First-principles data

Q: What does PBE give for the (010) facet of Ti₂N₂O [Cmc2₁, no. 36] (12.1 Å film)?
A: The calculated band gap is 1.89 eV.

Task: estimate the PBEsol0 result for GaAlSc₂SiO₈ [Cm, no. 8].
Answer: calculated band gap 6.13 eV

Q: What does PBEsol give for Sr4HfZrTi2O12 [Pmm2]?
A: The calculated band gap is 2.80 eV.

Task: estimate the PBE0 result for ordered Al₀.₅In₀.₅P₀.₅As₀.₂₅Sb₀.₂₅ [Pmm2, no. 25].
Answer: calculated band gap 1.91 eV

Q: What does HSE06 give for the (110) facet of sphalerite ZnSe (10.0 Å film)?
A: The calculated band gap is 2.94 eV.
Experiment gives bulk ZnSe (F-43m) a band gap of 2.7 eV (bulk).

Task: estimate the BLYP result for the (010) facet of Nb₂SC [Imm2, no. 44] (4.8 Å film).
Answer: calculated band gap 0.00 eV
In experiments on bulk Nb2SC (Tm2SC type), the band gap is 0 eV (a metal, no gap).

Task: estimate the r²SCAN+rVV10 result for zincblende Si₀.₅Ge₀.₅.
Answer: calculated band gap 0.78 eV
In the lab, Si0.5Ge0.5 (alloy, amorphous) shows an optical gap of 1.43 eV (film, hydrogenated a-Si,Ge:H, about 50 at.% Ge, magnetron sputtered, Tauc plot).

Task: estimate the HSE06 result for 1T-CrTe₂.
Answer: calculated band gap 0.00 eV

Q: What does HSE06@PBE give for zincblende ZnTe?
A: The calculated band gap is 2.23 eV.
Experimentally, it has a band gap of 2.26 eV (cubic, 300 K).

Q: What does PBE give for the (110) surface of Sc2InN3 [I4/mmm] (6.9 Å film)?
A: The calculated band gap is 1.17 eV.

Q: What does GLLB-SC give for a (0001) thin film of SiO₂ (about 7 Å thick, with S for the outermost O)?
A: The calculated band gap is 5.62 eV.

Task: estimate the PBE+D3(BJ) result for the (112̄0) facet of AgCuBr₂ [R3m, no. 160] (8.1 Å film).
Answer: calculated band gap 1.01 eV

Q: What does PBE give for Heusler InCo₂Fe?
A: The calculated band gap is 0.00 eV.

Task: estimate the GW (G₀W₀@PBE) result for ordered ScTa₀.₅Nb₀.₅O₄ [Immm, no. 71].
Answer: calculated band gap 3.69 eV

Task: estimate the LDA result for the (100) facet of white tin (Sn) (17.8 Å film).
Answer: calculated band gap 0.00 eV
In experiments on bulk Sn (I41/amd), the band gap is 0 eV (a metal, no gap).

Q: What does PBEsol give for KNbO3 [Pm-3m]?
A: The calculated band gap is 1.51 eV.

Task: estimate the HSE06@PBE result for ordered Na₀.₇₅Li₀.₂₅S [P6̄m2, no. 187].
Answer: calculated band gap 2.20 eV

Task: estimate the r²SCAN+rVV10 result for an ultrathin sheet of HfTeSe.
Answer: calculated band gap 0.00 eV

Q: What does HSE06@PBE give for the (110) facet of MgCaGe [F4̄3m, no. 216] (19.2 Å film)?
A: The calculated band gap is 1.14 eV.

Task: estimate the HSEsol result for the (010) facet of ordered Hf₀.₅Ti₀.₅O₂ [P2₁2₁2, no. 18] (7.6 Å film).
Answer: calculated band gap 4.18 eV
Experiment gives Hf0.5Ti0.5O2 (orthorhombic, Pbcn) an optical gap of 3.42 eV (film, as deposited, indirect allowed transition, XPS Hf:Ti 0.48:0.52, optical absorption).

Task: estimate the HSE06@PBE result for the (010) facet of AlGa₂As₃ [Imm2, no. 44] (6.0 Å film).
Answer: calculated band gap 0.91 eV

Task: estimate the PBEsol0 result for ordered Hf₀.₂₅Ti₀.₂₅Zr₀.₅O₂ [P4̄2m, no. 111].
Answer: calculated band gap 5.71 eV

Task: estimate the r²SCAN+rVV10 result for SnSb2Te4 [R-3m].
Answer: calculated band gap 0.24 eV

Task: estimate the PBE+rVV10L result for the (110) facet of rocksalt ScN [Fm3̄m, no. 225] (9.5 Å film).
Answer: calculated band gap 0.38 eV
Experimentally, bulk ScN (Fm-3m) has a band gap of 0.9 eV.

Task: estimate the PBE0 result for ordered Na₀.₅Li₀.₅MgVO₄ [Amm2, no. 38].
Answer: calculated band gap 5.80 eV

Q: What does HSE06 give for BiSb₃Se₂Te₄ [Cm, no. 8] (remark: doubtful: the gap is so narrow that the bands may be crossed or inverted)?
A: The calculated band gap is 0.03 eV.

Task: estimate the PBE0@PBE result for the (100) surface of YNbO4 [P21] (15.6 Å film).
Answer: calculated band gap 5.43 eV
As measured, bulk YNbO4 (monoclinic fergusonite, C2/c) has a band gap of 4.55 eV (powder, UV-vis diffuse reflectance).

Task: estimate the HSE06@PBE result for the (001) facet of Al₄GeO₈ [C2/m, no. 12] (15.1 Å film).
Answer: calculated band gap 3.95 eV

Task: estimate the HSE06@PBE result for the (0001) facet of beta-Ge₃N₄ (6.2 Å film).
Answer: calculated band gap 2.30 eV

Task: estimate the optB88-vdW result for the (101̄0) facet of Cd₃SSe₂ [P3̄m1, no. 164] (6.8 Å film).
Answer: calculated band gap 0.41 eV

Q: What does HSE06 give for GaAlNAs [Pmm2, no. 25]?
A: The calculated band gap is 0.00 eV.

Q: What does PBE give for Ti₃Sr₂BaO₉ [P3m1, no. 156]?
A: The calculated band gap is 2.25 eV.